| crystal | space group | case | method | result | observed |
|---|---|---|---|---|---|
| InGa4N5 | I-4 | - | r²SCAN | unit-cell parameter a 7.268 Å; length of lattice vector c 4.611 Å | - |
| Föppl-structure lithium peroxide | - | P_O, 1 out of 16 | GGA-PBE | unit-cell parameter a 3.233 Å; length of lattice vector c 7.900 Å; d_avg (doped site to nearest atom) 1.686 Å; ΔV/V (per-atom volumes) 7.754 % | - |
| GeSi7 | P-42m | Sb_Ge, -2.25% (001) epitaxial strain, dopant fraction 1/4 | GGA-PBEsol | substitutional energy 0.9 eV | - |
| tin disulfide(001) | Fd-3m | 5.2 Å thick | GGA-PBE | electron affinity 4.6 eV | SnS2 (2H polytype, hexagonal layered, P-3m1): electron affinity 4.16 eV (single crystal, (001) face, 300 K, IPES and XPS secondary electron cut-off) |